DFT results

Within PBEsol, CoGa$_3$ [P4$_2$/mnm] (-0.5% strain applied along the [001] axis) is found to have a mean transverse normal strain of 0.132 %.
Cu2GaAlO4 [P-3m1] (-1% uniaxial strain along [11-20]) was studied in PBE0, where its calculated E$_{gap}$ equals 3.6 eV. Experiment gives unstrained CuAl0.5Ga0.5O2 (alloy, R-3m) a band gap of 2.84 eV (optical absorption).
Within PBEsol, ordered Sn$_{0.375}$Si$_{0.625}$ [P$\bar{4}$3m] (+2.4% strain applied along the [111] axis) is found to have a lowest zone-center optical phonon frequency (negative if imaginary) of 63.55 cm^-1.
Within PBE, NbCoB [P-62m] is found to have a mean atomic volume of 11 Å3/atom.
Within PBE, Sc2GaIn3N6 [Cm] (-1% biaxial strain in the (100) plane) (remark: doubtful) is found to have a hole effective mass (harmonic mean over directions) of 0.497 m0.
Cl$_6$Cs$_2$Mo [Fm$\bar{3}$m] was studied in MACE-MPA-0 (machine-learned potential), where its aggregate compressional wave velocity V$_P$ equals 1.831 km s⁻¹, its aggregate shear-wave velocity V$_S$ equals 1.058 km s⁻¹ and its Debye temperature (elastic) equals 107.1 K.
Within PET-OMat-S (machine-learned potential), S$_2$Se$_2$TeZn$_5$ [R3m] is found to have a mean atomic volume of 23 Å3/atom.
AlAsInSb [P$\bar{4}$m2] was studied in MACE-MPA-0 (machine-learned potential) (remark: without LO-TO splitting), where its top zone-centre optical mode equals 302 cm^-1.